Computed values

* AgNiTiO4 (space group Imma): PBE+U magnetic moment 0.14 μ_B/atom
* chromium(II) iodide (space group P2$_1$), -3% uniaxial strain along [100]: PBE+D3(BJ) magnetic moment 0.00 μ_B/atom
* Al$_4$F$_6$Mn$_3$O$_6$ (space group I$\bar{4}$3m): PBE+U magnetic moment 0.79 μ_B/atom
* CsGd2Ag3Te5 (space group Cmcm): PBE+U magnetic moment 0.00 μ_B/atom
* Mn$_2$O$_7$Zr$_2$ (space group Ima2): PBE+U magnetic moment 0.73 μ_B/atom
* CoCuNi$_2$ (space group C2/m), -1% biaxial strain in the (001) plane: LDA magnetic moment 0.67 μ_B/atom
* Ca2LaRuO6 (space group R-3), on the lattice of Ba2LaRuO6: PBEsol magnetic moment 0.30 μ_B/atom
* CrFeO3 (space group R-3): WC magnetic moment 0.40 μ_B/atom
* siderite (iron carbonate) (space group R$\bar{3}$c), spins alternating (10-10) planes: HSE03 magnetic moment 0.00 μ_B/atom
* vanadium carbide (space group Fm$\bar{3}$m), on the lattice of NbC: PBE magnetic moment 0.00 μ_B/atom
* Al$_7$CoTi$_4$ (space group Pmmm): WC (remark: not the ground state) magnetic moment 0.11 μ_B/atom
* GaS$_2$Se$_2$V (space group P2/m), +3.6% shear strain between [010] and [100]: PBE+D3(BJ) magnetic moment 0.06 μ_B/atom
* GaMnNbO$_5$ (space group C2/c): PBE+U magnetic moment 0.00 μ_B/atom
* CFeLiO$_4$ (space group Pnma): PBE+U magnetic moment 0.00 μ_B/atom
* Al$_2$EuSi$_2$ (space group P$\bar{3}$m1): r2SCAN magnetic moment 1.38 μ_B/atom [measured: saturation moment per atom = 1.4 μB (single crystal, in a saturating field, 2 K, SQUID magnetisation)]
* CoPdRhSn (space group F$\bar{4}$3m), at 15 GPa: PBEsol magnetic moment 0.44 μ_B/atom
* CoFeMnPd (space group P4mm): RPBE magnetic moment 2.20 μ_B/atom
* FeNi (space group Pm$\bar{3}$m): r2SCAN+rVV10 magnetic moment 1.87 μ_B/atom [measured: Fe0.5Ni0.5 (alloy, Fm-3m): saturation moment per atom = 1.69 μB (experimental value quoted from Swartzendruber et al.)]
* EuPbS$_2$ (space group R$\bar{3}$m): PBE magnetic moment 1.75 μ_B/atom
* Fe$_3$Mn$_3$Sn$_2$ (space group P$\bar{6}$m2): vdW-DF-C09 magnetic moment 1.39 μ_B/atom
* pyrochlore In$_2$Mn$_2$O$_7$, spins alternating (001) planes: LDA+U magnetic moment 0.00 μ_B/atom
* CsNdO$_6$Ti$_2$ (space group P4/mmm): HSE03 magnetic moment 0.30 μ_B/atom
* SrCeAlO4 (space group I4mm): PBEsol magnetic moment 0.14 μ_B/atom
* Ba$_2$CaNi$_3$O$_6$ (space group Fmmm): r2SCAN magnetic moment 0.28 μ_B/atom
* ordered K$_{0.25}$Na$_{0.75}$CoF$_3$ (space group Pm): PBE+U magnetic moment 0.00 μ_B/atom
* Co$_5$FeMnPt (space group Pmmm), +1% uniaxial strain along [010]: SCAN magnetic moment 2.01 μ_B/atom
* FePtSb (space group P-62m): vdW-DF magnetic moment 0.90 μ_B/atom
* LaMnO3 (space group Pnma), +1.6% biaxial strain in the (001) plane: TPSS magnetic moment 0.80 μ_B/atom
* Cu$_2$F$_{12}$Sr$_2$V (space group P$\bar{1}$): r2SCAN magnetic moment 0.06 μ_B/atom
* RbFeSn3O8 (space group Cm): PBE+U magnetic moment 0.00 μ_B/atom
* Mn$_3$O$_{14}$TiY$_4$ (space group R$\bar{3}$m): PBE+U magnetic moment 0.41 μ_B/atom
* Ta3NbCo8 (space group R3m): PBEsol magnetic moment 0.14 μ_B/atom